Calculated properties

Compound; Space group; System; Theory; Remark; Computed direct band gap [eV]; observed
zinc blende boron monophosphide; F4̄3m, cubic; -; GW (G0W0@PBE); -; 4.311; BP (F-43m): smallest direct gap = 4.25 eV (film, photo- and electroreflectance)
B20 RuGe; P2₁3, cubic; (111) biaxial strain, ε = +2%; HSE; doubtful: the step to a band edge, which was taken from another method's bands, may not hold here; 0.647; unstrained RuGe (B20 cubic, P213): band gap = 0.15 eV (ceramic, electrical resistivity)
CdHgBe2S4; P3m1; -; HSE06@PBE; -; 1.896; -
Cd₂Pb₃Se₂Te₃; Cm, monoclinic; in the Cd₂Hg₃Se₂Te₃ lattice; B3LYP; -; 1.800; -
Mg₄TiN₄; P4̄3m, cubic; -; HSEsol; -; 3.954; -
ordered Si₀.₅Ge₀.₅; Pmma, orthorhombic; -; GW (G0W0@PBEsol); -; 1.033; -
NaLaTi2O6; P4/mmm; +1.2% uniaxial strain along [010]; GGA-PBEsol; -; 2.105; -
Li₂GaAlO₄; C2/m, monoclinic; +3% (010) biaxial strain, out-of-plane dimension fixed; GGA-PBEsol; -; 4.530; -